## Sn2Te3 (space group R-3m)
LDA results
volume per atom: 30.5 Å³/atom

## TiFe2Al (space group P4/mmm), -2.25% biaxial strain in the (100) plane, other dimensions held
EAM (force field) results
remark: without LO-TO splitting
highest optical phonon frequency at Γ: 290 cm⁻¹

## Rb2K2AgAuAs2 (space group Pm)
HSE06 results
calculated density: 4.571 g cm⁻³
mean NN distance: 3.002 Å
lattice constant a: 6.489 Å
lattice constant b: 12.57 Å
lattice parameter c: 6.494 Å
β angle of the conventional unit cell: 105.1 deg

## Ca2HfNbSe6 (space group P4/mmm)
HSE06 results
calculated band gap Eg: 0.00 eV

## RbIBr6 (space group R-3m)
LDA results
remark: doubtful
electron effective mass: 0.18 m_e

## MoNi9Sb2 (space group P4/mmm)
MACE-MPA-0 (machine-learned potential) results
volume per atom: 12.7 Å³/atom

## Fe4CoGa5 (space group P4/mmm), +2% biaxial strain in the (001) plane
SevenNet-l3i5 (machine-learned potential) results
volume per atom: 12.4 Å³/atom

## PtAu4In (space group P-6m2)
r2SCAN results
remark: doubtful: it includes the strain energy of another functional's geometry
enthalpy of formation: -0.02 eV per atom

## NiAg2Cu4 (space group R3m)
EAM (force field) results
volume per atom: 13.6 Å³/atom

## SrPdSn3 (space group I4mm)
PET-OMat-S (machine-learned potential) results
elastic tensor component C44: 13.87 GPa
VRH Poisson's ratio: 0.379
longitudinal wave velocity of the polycrystalline aggregate: 3.327 km/s
vt (polycrystal): 1.467 km/s
θD from elastic constants: 164.2 K

## W2MoAl7Co (space group Cm)
AM05 results
N(E) within ~0.4 eV of EF: 0.579 states/eV per atom

## TiCrIrZn (space group F-43m), spins up-up-down-down
OFR2 results
magnetization M: 0.00 μB/atom

## NiAs-type MgTe (space group P63/mmc)
HSE06 results
volume per atom: 26.0 Å³/atom
measured: MgTe (P63mc): volume 32.42 Å³/atom (diffraction)

## 1T-SiTe2
r2SCAN+rVV10 results
N(E) within ~0.2 eV of EF: 0.413 states/eV per atom
mean magnitude of the group velocity on the Fermi surface: 5.123 10⁵ m/s

## BaAu2GeS2Se2 (space group P21212)
PBEsol results
harmonic average of the effective mass of holes over crystal directions: 0.394 m_e

## TlAuSe (space group Cmcm)
PBEsol results
remark: without LO-TO splitting
highest optical phonon frequency at Γ: 226 cm⁻¹

## NbNi2Al3 (space group P4/mmm)
AM05 results
volume per atom: 13.3 Å³/atom

## FeZn2Al6 (space group P-62m), -1% biaxial strain in the (0001) plane
r2SCAN results
volume per atom: 14.4 Å³/atom

## A15 Zr3Au, +3% biaxial strain in the (111) plane, other dimensions held
PBEsol results
calculated band gap Eg: 0.00 eV
measured: unstrained Zr3Au (Pm-3n): band gap 0 eV (a metal, no gap)

## ScAg5 (space group C2/m)
r2SCAN+SOC results
N(E) within ~0.2 eV of EF: 0.454 states/eV per atom

## Nb3W (space group Immm)
PBEsol results
vt (polycrystal): 2.013 km/s
θD from elastic constants: 263.9 K

## MgTiO3 (space group P4mm)
LDA results
remark: doubtful: it includes the strain energy of another functional's geometry
enthalpy of formation: -3.04 eV per atom
measured: MgTiO3 (trigonal, R-3): formation enthalpy -1572.6 kJ/mol (298 K)

## Ga7AlAs2Sb6 (space group Pm), +0.8% biaxial strain in the (001) plane
LDA results
volume per atom: 26.6 Å³/atom

## WPd3Cu2 (space group P4/mmm), +2% biaxial strain in the (001) plane
r2SCAN results
N(E) within ~0.2 eV of EF: 0.512 states/eV per atom
strain energy Es: 4.568 meV/atom
average of the two in-plane principal stresses (tension taken as positive): 2.713 GPa